Simulation summary

compound, space group, case, functional, result, experimental value
tetragonal TaCo₂Al, P4/mmm, -, PBEsol, formation energy from the elements -0.41 eV/atom, -
InAl2P2Sb, I-4m2, -, PBE, calculated minimum direct band gap 0.838 eV, -
SrSnGe, P-6m2, -, PBE, volume 30.3 Å³ per atom, -
Pt2Si, I4/mmm, +0.5% biaxial strain in the (001) plane, PBEsol, ρ0λ within the basal plane 16.98 10⁻¹⁶ Ω m²; out-of-plane (c-axis) ρλ product 6.127 10⁻¹⁶ Ω m²; total energy per atom referenced to zero strain 0.872 meV/atom; average in-plane stress (tensile positive) 1.711 GPa, -
tetragonal ordered In₀.₅Ga₀.₅P₀.₅Sb₀.₅, P4mm, cell parameters taken from InGaAsSb, PBEsol, density of states N(E) averaged over approximately EF ± 0.2 eV 0.384 states/eV per atom; Fermi velocity averaged over the Fermi surface 7.784 10⁵ m/s, -
rhombohedral InBAs₂, R3m, -, PBEsol, volume 20.4 Å³ per atom, -
delafossite CuGaO₂, R3̄m, "biaxial ε∥ = -1.2%, (0001) plane", PBEsol, volume 10.7 Å³ per atom, unstrained CuGaO2 (R-3m): volume 11.32 Å³/atom (diffraction)
InAl2PAs2, I-4m2, -, PET-OMat-S (machine-learned potential), formation energy from the elements -0.42 eV/atom, -